When BaLa2ZnS5 (space group I4/mcm) is calculated with r2SCAN+rVV10, the formation energy per atom is -2.21 eV/atom.
We ran r2SCAN+rVV10 on KCaP (space group F-43m) and found that its formation energy per atom is -0.79 eV/atom.
When CuAuS (space group Fddd) is calculated with DFT-r2SCAN, the formation energy per atom is -0.06 eV/atom.
When MgNiRh2B (space group P4/mbm) is calculated with DFT-r2SCAN, the formation energy per atom is -0.46 eV/atom.
When UMn2P2 (space group Pnma) is calculated with DFT-PBE, the formation energy per atom is -0.67 eV/atom.
We ran r2SCAN+rVV10 on NaCl·H2O (space group Pmma) and found that its formation energy per atom is -1.49 eV/atom.
When wurtzite MnTe (space group P63mc) is calculated with DFT-r2SCAN, the formation energy per atom is -0.58 eV/atom. When MnTe (NiAs type, P63/mmc) is measured, the formation enthalpy is -111.3 kJ/mol.
We ran DFT-r2SCAN on Li3Mn2Fe3O8 (space group P1) and found that its formation energy per atom is -1.92 eV/atom.
We ran DFT-PBE on BaCaAsH (space group P-6m2) and found that its formation energy per atom is -0.92 eV/atom.
When Ca3LaSb3 (space group R3c) is calculated with r2SCAN+rVV10, the formation energy per atom is -1.32 eV/atom.
When Os2ZrSi (space group Fm-3m) is calculated with DFT-r2SCAN, the formation energy per atom is -0.45 eV/atom.
When Cs2NaI3 (space group Pnma) is calculated with HSEsol, the formation energy per atom is -1.57 eV/atom.
When CuMnO3 (space group Pnma) is calculated with DFT-r2SCAN, the formation energy per atom is -1.43 eV/atom.
We ran r2SCAN+rVV10 on MnCrTe2Cl (space group Pnma) and found that its formation energy per atom is -0.78 eV/atom.
When MnCu4P2 (space group P42/mnm) is calculated with r2SCAN+rVV10, the formation energy per atom is -0.16 eV/atom.
When YIr (space group Fm-3m) is calculated with DFT-r2SCAN, the formation energy per atom is -0.44 eV/atom. Measurements on YIr (Pm-3m) find a formation enthalpy of -132 kJ/mol, or -0.683 eV/atom (powder, direct synthesis calorimetry at 1473 K).
When LiCu5Si2 (space group P4/mmm) is calculated with DFT-PBEsol, the formation energy per atom is -0.16 eV/atom.
We ran DFT-r2SCAN on SrMo2As2 (space group I4/mmm) and found that its formation energy per atom is -0.57 eV/atom.
When RbHfNF2 (space group I4/mmm) is calculated with DFT-PBE, the formation energy per atom is -2.40 eV/atom.
We ran r2SCAN+rVV10 on Ag3AuTe2 (space group P-1) and found that its formation energy per atom is -0.05 eV/atom.
When FeB2 (space group Pmmn) is calculated with DFT-r2SCAN, the formation energy per atom is -0.11 eV/atom.
We ran DFT-r2SCAN on NbCoB2 (space group Pnma) and found that its formation energy per atom is -0.62 eV/atom.
When Co7Ni (space group P4/nmm) is calculated with DFT-r2SCAN, the formation energy per atom is 0.00 eV/atom.
When Ba6Ho3AlO12 (space group P2/c) is calculated with DFT-HSE06, the formation energy per atom is -3.03 eV/atom.
When CeTcFeB6 (space group Imm2) is calculated with DFT-r2SCAN, the formation energy per atom is -0.51 eV/atom.
We ran r2SCAN+U on MnAsO4·H2O (space group C2/c) and found that its formation energy per atom is -1.52 eV/atom.
When Sc6Ru2Ga (space group Immm) is calculated with DFT-r2SCAN, the formation energy per atom is -0.46 eV/atom.
We ran r2SCAN+rVV10 on CsAlAs2S5 (space group C2) and found that its formation energy per atom is -0.78 eV/atom.
We ran DFT-PBE on SmRu3 (space group Pm-3m) and found that its formation energy per atom is 0.35 eV/atom.
When KMnF4 (space group P21/c) is calculated with r2SCAN+U, the formation energy per atom is -2.96 eV/atom.
When Lu4B2O9 (space group P21/c) is calculated with PBE0, the formation energy per atom is -3.35 eV/atom.
We ran HSEsol on CsLuSiS4 (space group P21/c) and found that its formation energy per atom is -1.59 eV/atom.